Computed values

LDA run on NiZr2P [No. 11], (010) facet, slab thickness = 5.5 Å finished: density of states within about 0.2 eV of the Fermi level = 1.171 states/eV per atom
WC run on TaWMoSi6 [Fmm2], neutral Si vacancy (next to 3 Mo, 5 Si, 1 Ta and 1 W), 27-atom cell (remark: doubtful: the average over energy may be far from the value at the Fermi level itself, and can even change the other way) finished: density of states within about 0.4 eV of the Fermi level = 0.350 states/eV per atom
r2SCAN run on chalcopyrite GaP0.5As0.5, (110) facet, slab thickness = 17.7 Å finished: electron affinity = 4.13 eV
PBEsol run on NiAs-type SnPt [No. 194] finished: lattice constant a = 4.124 Å, lattice constant c = 5.440 Å; vs expt.: a = 4.111, c = 5.439 Å (NiAs type (B8), X-ray diffraction)
SevenNet-l3i5 (machine-learned potential) run on Zn2SeO [No. 65] finished: volume = 18.2 Å³/atom
r2SCAN run on Ru2NbTi, film, in (110) orientation,, thickness t ≈ 9 Å finished: calculated band gap = 0.00 eV
PBE run on ordered Zr0.5Ti0.5Ge [No. 166], (11-20) facet, slab thickness = 7.6 Å finished: surface energy = 1.73 J/m2
PBE+rVV10L run on WTaS4 [No. 187], neutral V_W center, supercell of 24 atoms finished: density of states within about 0.4 eV of the Fermi level = 0.634 states/eV per atom
r2SCAN run on BiPd6Sb3Se4 [No. 8] (remark: doubtful: it includes the strain energy of another functional's geometry) finished: energy of mixing from Pd3Bi2Se2 and Pd3Sb2Se2 in the C2/m structure = -9.925 meV/atom
PBE run on SnSeTe [P3m1], (11-20) surface, 10.3 Å film finished: work function = 4.77 eV
PBEsol run on Zr2Hf2C3N [No. 166], neutral V_C center (next to 6 Zr), 32-atom supercell, elemental reference states finished: defect formation energy = 1.50 eV
HSE06@PBE run on sphalerite-type CdTe, (110) facet, slab thickness = 11.7 Å finished: calculated band gap = 1.90 eV; vs expt.: bulk CdTe (β, F-43m): band gap 1.44 eV (300 K)
PET-OMAD-S (machine-learned potential) run on rocksalt TiN [No. 225] finished: longitudinal speed of sound in a polycrystal = 9.546 km/s, transverse speed of sound in a polycrystal = 5.481 km/s, elastic Debye temperature = 862.5 K; vs expt.: longitudinal speed of sound 9.4 km/s (Brillouin scattering), transverse speed of sound 5.72 km/s (Brillouin scattering), Debye temperature 650 K
PBEsol run on In2AlNSb2 [P3m1], (11-20) surface, 8.3 Å film finished: mean distance to the nearest neighbour = 2.345 Å, distance between the film's outermost nuclei = 7.609 Å, shortest distance between two atoms = 1.803 Å
LDA run on θ-Al2Cu [I4/mcm], (101) surface, 7.5 Å film finished: density of states within about 0.2 eV of the Fermi level = 0.363 states/eV per atom
r2SCAN run on Hg3Cd3S5Se [No. 156] (remark: doubtful) finished: energy of formation = -0.49 eV/atom
rev-vdW-DF2 run on ordered Sn0.5Ge0.5Se0.5Te0.5 [No. 160], (11-20) facet, slab thickness = 8.5 Å finished: ionization energy = 4.81 eV
RPBE run on ReNbSi [No. 189], (10-10) facet, slab thickness = 17.8 Å (remark: doubtful: it includes the strain energy of another functional's geometry) finished: surface energy = 2.51 J/m2
optB88-vdW run on PbZrPBr [No. 31], two-dimensional (2D) nanosheet, 1L nanosheet finished: work function = 4.45 eV
r2SCAN run on NbSi3C4 [R3m], (11-20) surface, 7.8 Å film finished: surface energy = 2.31 J/m2
PBE+D3 run on GaSbSe2Te [No. 160], two-dimensional (2D) nanosheet, 1L nanosheet (remark: doubtful: it includes the strain energy of another functional's geometry) finished: energy of formation = -0.20 eV/atom
rSCAN run on BaSi [No. 63] (remark: doubtful: it includes the strain energy of another functional's geometry) finished: energy of formation = -0.48 eV/atom; vs expt.: formation enthalpy -100.2 kJ/mol (powder, Knudsen effusion vapour pressures)
LDA run on GeSn3 [P2/m], neutral Ge vacancy, 32-atom cell finished: density of states within about 0.4 eV of the Fermi level = 0.242 states/eV per atom
PBEsol run on PtSSe, two-dimensional (2D) nanosheet (remark: doubtful) finished: electron affinity = 4.12 eV
PBE+D3(BJ) run on MoTiW2Se8 [No. 25] finished: density of states within about 0.4 eV of the Fermi level = 0.318 states/eV per atom, energy of mixing from WMoSe4 and WTiSe4 in the Pmma structure = 1.582 meV/atom
PBE run on BiGaInI [No. 186], (10-10) facet, slab thickness = 13.2 Å finished: surface energy = 0.13 J/m2
HSE06@PBE run on SnSb2S2Te2 [No. 160], Se_Te center (3-fold site), 1-in-8 replacement finished: calculated widest gap near the Fermi level = 0.226 eV, calculated gap between filled and empty levels = 0.226 eV
HSE06 run on AlFeBi2O6 [No. 146] finished: calculated widest gap near the Fermi level = 2.990 eV, calculated gap between filled and empty levels = 2.990 eV, largest spin moment on one atom = 4.194 μB
r2SCAN run on wurtzite MgTe, (10-10) facet, slab thickness = 12.0 Å finished: ionization energy = 6.10 eV
LAK run on ordered Sn0.5Ge0.5S0.5Te0.5 [No. 160], Se_Te center, 1-in-7 replacement (remark: doubtful: it includes the strain energy of another functional's geometry) finished: substitution energy = -0.37 eV
SevenNet-l3i5+D3(BJ) (machine-learned potential) run on Al3ScYN5 [No. 44] finished: energy of formation = -1.40 eV/atom
r2SCAN run on nitratine (NaNO3), neutral V_N center, supercell of 30 atoms finished: net spin moment of the cell = 1 μB, largest spin moment on one atom = 0.292 μB